Computed values

crystal	space group	case	functional	result	observed
1T-HfTe2	P-3m1	Br substituting for Te, 1 in 18	r²SCAN+D3(BJ)	a 3.960 Å; c-axis lattice parameter 6.772 Å; average distance from the dopant site to its 3 nearest neighbors 2.842 Å; ΔV/V (per-atom volumes) -0.546 %	-
IrPtGe	F-43m	Cu substituting for Pt, 1 in 8	r2SCAN	a 5.758 Å; average distance from the dopant site to its 4 nearest neighbors 2.481 Å; ΔV/V (per-atom volumes) -0.573 %	-
Pt$_4$MoHfSi$_6$	No. 6	point defect Ge$_{\mathrm{Si}}$ (next to 2 Hf, 2 Mo and 2 Pt), substituted fraction x = 1/12	r2SCAN	a 5.541 Å; b lattice parameter 3.558 Å; c-axis lattice parameter 9.397 Å; average distance from the dopant site to its 6 nearest neighbors 2.567 Å; ΔV/V (per-atom volumes) 0.599 %	-
AlRh$_5$Ti$_4$	No. 123	-	r2SCAN	a 2.937 Å; c-axis lattice parameter 16.73 Å; mass per unit volume 8.435 g/cc; mean nearest-neighbour (NN) spacing 2.658 Å; smallest interatomic separation 2.601 Å	-
monoclinic BiBaO$_3$	No. 12	-	HSE06	a 10.60 Å; b lattice parameter 6.137 Å; c-axis lattice parameter 6.182 Å; conventional unit cell angle β 125.3 deg	a = 6.182, b = 6.136, c = 8.663 Å (monoclinic distorted perovskite, ceramic, 300 K, X-ray powder diffraction, on the paper's own axes)
NbTa$_5$C$_6$	No. 164	point defect Hf$_{\mathrm{Nb}}$, substituted fraction x = 1/4	PBEsol	a 3.145 Å; c-axis lattice parameter 15.41 Å; average distance from the dopant site to its 6 nearest neighbors 2.255 Å; ΔV/V (per-atom volumes) 0.383 %	-
SnB$_2$TiO$_6$	No. 148	vanadium-for-Ti substitution, substituted fraction x = 1/4	r2SCAN	a 4.883 Å; c-axis lattice parameter 16.05 Å; average distance from the dopant site to its 6 nearest neighbors 1.941 Å; ΔV/V (per-atom volumes) -0.736 %	-
CuCdGaS3	Cm	-	HSE06	a 6.792 Å; b lattice parameter 11.67 Å; c-axis lattice parameter 6.809 Å; mass per unit volume 4.501 g/cc; mean nearest-neighbour (NN) spacing 2.324 Å; conventional unit cell angle β 110.8 deg	-